Formula & Space group & Theory & Remark & Calculated Eg [eV] & observed \\
\hline
rhombohedral KMoF7 & No. 146 & HSE06 hybrid DFT & - & 5.33 & - \\
trigonal CuCd2Se2I & No. 156 & r2SCAN meta-GGA & - & 0.59 & - \\
monoclinic C7H10BN3 & No. 9 & r2SCAN+D4 & - & 1.55 & - \\
tetragonal CdGa2SiAs4 & No. 121 & HSE06 hybrid DFT & - & 1.25 & - \\
sulvanite Cu3NbTe4 & - & r2SCAN meta-GGA & - & 1.12 & - \\
cubic TiSi31C32 & No. 215 & HSE06 hybrid DFT & - & 2.33 & - \\
orthorhombic Cd2AsP & No. 19 & r2SCAN+rVV10 & - & 0.59 & - \\
tetragonal CaNd2B15H2 & No. 139 & r2SCAN meta-GGA & 4f levels left out & 0.00 & - \\
orthorhombic ZnGa2GeN4 & No. 26 & r2SCAN meta-GGA & - & 2.16 & ZnGa2GeN4 (alloy, P63mc): band gap = 3.02 eV \\
Gd6BeI12 & R-3 & HSE06 hybrid DFT & - & 0.99 & - \\
SiPOF5 & P21/m & HSE06 hybrid DFT & - & 7.51 & - \\
Cs8SnSb4 & Fd-3m & HSE06 hybrid DFT & - & 0.55 & - \\
monoclinic PtHfS4 & No. 10 & G0W0 with spin-orbit coupling & - & 1.63 & - \\
tetragonal Zn4H2SCl4 & No. 141 & HSE06 hybrid DFT & - & 4.80 & - \\
monoclinic CuTa3O8 & No. 15 & r2SCAN meta-GGA & - & 1.12 & - \\
tetragonal Si2CS2 & No. 119 & HSE06+D3 & - & 1.43 & - \\
rhombohedral Rh3B2 & No. 167 & r2SCAN meta-GGA & - & 0.00 & - \\
tetragonal LiBe2AlS4 & No. 82 & DD-r2SCANH & - & 4.90 & - \\
fluorite-type manganese difluoride & - & HSE06 hybrid DFT & - & 5.31 & MnF2 (rutile, P42/mnm): band gap = 9.0 eV \\
TaOBr2 & Pmmn & HSE06 hybrid DFT & - & 1.79 & - \\
tetragonal LiSiC2 & No. 119 & GW (G₀W₀@r2SCAN) & - & 3.30 & - \\
orthorhombic Na2Mg2Al(PO4)3 & No. 45 & HSE06 hybrid DFT & - & 6.91 & - \\
orthorhombic Ba3PdO4 & No. 71 & HSE06 hybrid DFT & - & 3.32 & - \\
orthorhombic KBeCl2F & No. 62 & HSE06 hybrid DFT & - & 6.75 & - \\